DFT results

When Ga2Sc3N5 (C2/m) is calculated with r2SCAN meta-GGA, the lattice constant a is 9.735 Å, the lattice constant b is 4.463 Å, the lattice constant c is 6.836 Å, the density is 5.321 g/cm³, the mean distance to the nearest neighbour is 2.122 Å and the β of the conventional cell is 133.7 °.
When trigonal Fe$_{7}$Mn$_{3}$ (P3m1, #156) is calculated with r2SCAN meta-GGA, the lattice constant a is 2.444 Å, the lattice constant c is 19.39 Å, the density is 9.202 g/cm³ and the mean distance to the nearest neighbour is 2.388 Å.
We ran r2SCAN meta-GGA on an ultrathin sheet of HfZrS$_{2}$Te$_{2}$ (+1.5% uniaxial strain in its plane, at right angles to a shortest lattice vector) and found that its lattice constant a is 3.801 Å, its lattice constant b is 6.698 Å, its mean distance to the nearest neighbour is 2.663 Å, its height between the outermost atoms is 3.737 Å, its shortest distance from S to its first shell of neighbours is 2.544 Å and its longest distance from S to its first shell of neighbours is 2.587 Å.
When orthorhombic Ge$_{2}$H$_{6}$O$_{2}$S (Cmcm, #63) (-1.5% uniaxial strain along [010]) is calculated with HSE06+D3, the lattice constant a is 7.820 Å, the lattice constant b is 9.364 Å, the lattice constant c is 8.582 Å, the density is 2.276 g/cm³, the mean distance to the nearest neighbour is 1.499 Å and the shortest distance from Ge to its first shell of neighbours is 1.514 Å.
When triclinic tetrathiafulvalene (C$_{6}$H$_{4}$S$_{4}$) (at 3 GPa) is calculated with HSE06+D3, the lattice constant a is 7.368 Å, the lattice constant b is 8.106 Å, the lattice constant c is 12.16 Å, the density is 1.957 g/cm³, the mean distance to the nearest neighbour is 1.301 Å and the shortest distance from S to its first shell of neighbours is 1.719 Å. Experiment gives C6H4S4 (P-1) a = 8.31, b = 12.78, c = 7.958 Å (100 K, X-ray diffraction, on the paper's own axes).
When monoclinic C$_{7}$H$_{8}$N$_{4}$Te (P2$_{1}$, #4) is calculated with HSE06+D3, the lattice constant a is 4.530 Å, the lattice constant b is 5.651 Å, the lattice constant c is 17.51 Å, the density is 2.044 g/cm³, the mean distance to the nearest neighbour is 1.207 Å and the β of the conventional cell is 88.55 °.
When orthorhombic PtRu$_{5}$Al$_{6}$ (Cmmm, #65) is calculated with r2SCAN meta-GGA, the lattice constant a is 4.220 Å, the lattice constant b is 12.66 Å, the lattice constant c is 5.992 Å, the density is 8.944 g/cm³ and the mean distance to the nearest neighbour is 2.563 Å.
When Ag2InGaO4 (P-3m1) is calculated with r2SCAN meta-GGA, the lattice constant a is 3.135 Å, the lattice constant c is 12.58 Å, the density is 7.199 g/cm³ and the mean distance to the nearest neighbour is 2.079 Å.
When monoclinic C$_{6}$H$_{3}$Cl$_{3}$ (C2/c, #15) (at 2 GPa) is calculated with HSE06+D3, the lattice constant a is 9.174 Å, the lattice constant b is 10.93 Å, the lattice constant c is 6.740 Å, the density is 1.925 g/cm³, the mean distance to the nearest neighbour is 1.312 Å and the shortest distance from H to its first shell of neighbours is 1.080 Å.
When CH4N2S (P21/c) is calculated with HSE06+D3 (remark: doubtful: two programs disagree under rVV10), the lattice constant a is 4.114 Å. Experiment gives it a = 4.237, b = 7.145, c = 13.009 Å (300 K, synchrotron X-ray powder diffraction, on the paper's own axes).
When hexagonal K$_{2}$ScInO$_{4}$ (P$\bar{6}$m2, #187) (+2% biaxial strain in the (0001) plane) is calculated with HSE06 hybrid DFT, the lattice constant a is 3.329 Å, the lattice constant c is 24.33 Å, the density is 4.295 g/cm³, the mean distance to the nearest neighbour is 2.340 Å, the shortest distance from K to its first shell of neighbours is 2.725 Å and the longest distance from K to its first shell of neighbours is 2.754 Å.
When rhombohedral MgGeO$_{3}$ (R3, #146) is calculated with HSE06 hybrid DFT, the lattice constant a is 4.976 Å, the lattice constant c is 26.49 Å, the density is 5.085 g/cm³, the mean distance to the nearest neighbour is 1.902 Å, the shortest distance from O to its first shell of neighbours is 1.858 Å and the longest distance from O to its first shell of neighbours is 2.175 Å. Measurements on MgGeO3 (ilmenite, R-3) find a density of 4.97 g/cm³.
We ran GGA-PBEsol on tetragonal SmSF (P4/nmm, #129) and found that its lattice constant a is 3.852 Å, its lattice constant c is 6.832 Å, its density is 6.598 g/cm³ and its mean distance to the nearest neighbour is 2.595 Å. In the lab, it shows a = 3.87, c = 6.88 Å (PbFCl type, X-ray powder diffraction) and a density of 6.49 g/cm³ (tetragonal PbFCl type, X-ray density).
When trigonal AgNiIn$_{2}$ (P3m1, #156) is calculated with r2SCAN meta-GGA, the lattice constant a is 3.193 Å, the lattice constant c is 8.688 Å, the density is 8.575 g/cm³, the mean distance to the nearest neighbour is 2.689 Å, the shortest distance from Ni to its first shell of neighbours is 2.577 Å and the longest distance from Ni to its first shell of neighbours is 2.640 Å.
We ran r2SCAN meta-GGA on trigonal HgAsSb (P3m1, #156) and found that its lattice constant a is 4.033 Å, its lattice constant c is 5.775 Å, its density is 8.109 g/cm³, its mean distance to the nearest neighbour is 2.868 Å, its shortest distance from Hg to its first shell of neighbours is 3.123 Å and its longest distance from Hg to its first shell of neighbours is 3.238 Å.
When an ultrathin sheet of USbAsO$_{6}$ is calculated with HSE06 hybrid DFT, the lattice constant a is 4.038 Å, the lattice constant b is 13.38 Å, the mean distance to the nearest neighbour is 1.828 Å, the height between the outermost atoms is 3.265 Å, the shortest distance from U to its first shell of neighbours is 1.748 Å and the longest distance from U to its first shell of neighbours is 1.760 Å.